Simulation summary

compound; space group; system; functional; remark; result; experiment
orthorhombic Zr2NiSi2; Immm; -; r2SCAN+rVV10; -; density of states within about 0.2 eV of the Fermi level 0.636 states/eV per atom; -
CaSiN2; Cmce; -; hybrid DFT (HSE06); -; volume 12.6 Å³ per atom; CaSiN2 (Pbca): volume 12.11 Å³/atom (150 K, diffraction)
tetragonal AuGaSiSe4; I-4; -; DFT (r2SCAN); -; calculated smallest direct gap 1.580 eV; -
tetragonal In2Ga2AlSb5; I-4m2; -; DFT (PBEsol); without LO-TO splitting; top optical phonon 314 cm⁻¹; -
tetragonal TiIrCoGe; I-4m2; +1% strain applied along the [001] axis; r2SCAN+rVV10; -; volume 13.2 Å³ per atom; -
orthorhombic Ga3AlP2As2; Cmm2; -; DFT (PBEsol); without LO-TO splitting; top optical phonon 416 cm⁻¹; -
In2GaTe2Se; P-3m1; +1.5% biaxial strain in the (11-20) plane; SevenNet-0 (machine-learned potential); -; "energy relative to the unstrained cell 2.297 meV/atom; mean in-plane stress, positive in tension 0.777 GPa"; -
trigonal Sc2Si; P-3m1; -; optPBE-vdW; without LO-TO splitting; top optical phonon 323 cm⁻¹; -
L10 PtPd; -; -; DFT (r2SCAN); -; "density 16.63 g/cm³; mean distance to the nearest neighbour 2.767 Å; lattice constant a 2.767 Å; lattice constant c 3.931 Å; shortest distance from Pt to another atom 2.767 Å"; -
ilmenite MgSnO3; -; -; MACE-MPA-0 (machine-learned potential); -; energy of formation -2.24 eV per atom; -
In2S3; I41md; -; hybrid DFT (HSE06); -; energy of formation -0.65 eV per atom; In2S3 (SOL-A): formation enthalpy -85 kcal/mol (298 K)
InB3P4; Cm; -; MACE-MPA-0 (machine-learned potential); -; lowest optical phonon at the zone centre (negative if imaginary) 85.64 cm⁻¹; -
trigonal Hf2Pt2Se7Te; P3m1; at 4 GPa; hybrid DFT (HSE06); -; calculated band gap 0.00 eV; -
rhombohedral Hf2InS; R3m; -; DFT (PBEsol); -; volume 19.5 Å³ per atom; -
monoclinic Y2Ag2Se3S; Cm; at 2 GPa; r2SCAN+D3(BJ); -; "mean electronic relative permittivity 7.014; long-wavelength refractive index (mean over directions) 2.648"; -
orthorhombic ScZrRuCu; Imm2; -; hybrid DFT (HSE06); -; calculated band gap 0.00 eV; -
cubic NbCoNiAl; F-43m; at 3 GPa; optB86b-vdW; -; "density of states within about 0.2 eV of the Fermi level 1.012 states/eV per atom; mean Fermi velocity 2.091 10⁵ m/s; spin polarisation near the Fermi level -20.68 %; largest spin moment on one atom 0.466 μB"; -
tetragonal ScTiCu; P4/nmm; -; PET-OMAD-S (machine-learned potential); -; lowest optical phonon at the zone centre (negative if imaginary) 103.3 cm⁻¹; -
rhombohedral GeBi2Te4; R-3m; +1.5% strain applied along the [1-100] axis; GFN1-xTB (tight binding); -; lowest optical phonon at the zone centre (negative if imaginary) -152.4 cm⁻¹; -
CdHg5Te6; P3m1; +1.6% uniaxial strain along [0001], other dimensions held; hybrid DFT (HSE06); -; "energy relative to the unstrained cell 1.819 meV/atom; uniaxial stress, positive in tension 1.037 GPa"; -
monoclinic Ta5Cr; C2/m; -1% strain applied along the [001] axis; PET-OMat-S (machine-learned potential); -; "energy relative to the unstrained cell 0.696 meV/atom; uniaxial stress, positive in tension -1.274 GPa"; -
LaRu2AsP; I4mm; -; hybrid DFT (HSE06); -; calculated band gap 0.00 eV; -
BaCa2SeO6; R-3; -2% biaxial strain in the (0001) plane; DFT (r2SCAN); -; strain normal to the (0001) plane 1.297 %; -
Sn3GeSe4; Cm; -; LC-ωPBE; -; calculated band gap 4.93 eV; -
LiLaRhSb; F-43m; -; PET-OMAD-S (machine-learned potential); -; "longitudinal speed of sound in a polycrystal 3.981 km/s; transverse speed of sound in a polycrystal 1.864 km/s; elastic Debye temperature 231.8 K"; -
hexagonal Mn2N; P63/mmc; +1.2% equibiaxial strain in (0001); MACE-MPA-0 (machine-learned potential); -; "energy relative to the unstrained cell 2.741 meV/atom; mean in-plane stress, positive in tension 3.927 GPa"; -
trigonal MoTaC2; P3m1; -; DFT (r2SCAN); -; volume 12.6 Å³ per atom; -
rhombohedral ScInSb2S6; R3m; +3% equibiaxial strain in (0001); PBE0; -; calculated smallest direct gap 1.720 eV; -
B-Ta2O5; -; at 6 GPa; hybrid DFT (HSE06); -; calculated smallest direct gap 5.042 eV; Ta2O5 (Amm2) at ambient pressure: band gap 4.0 eV (powder, diffuse reflectance)
trigonal InGa2PSb2; P3m1; -; hybrid DFT (HSE06); doubtful: it includes the strain energy of another functional's geometry; energy of formation -0.20 eV per atom; -
monoclinic IrSiTe; P21/c; -; DFT (PBEsol); doubtful; "mean electronic relative permittivity 18.57; mean lattice thermal conductivity at 300 K 28.54 W/(m K); mean lattice thermal conductivity at 300 K with a single isotope of each element 29.69 W/(m K); long-wavelength refractive index (mean over directions) 4.309"; -
tetragonal NiAu4Li; P4/mmm; -; DFT (LDA); -; density of states within about 0.2 eV of the Fermi level 0.504 states/eV per atom; -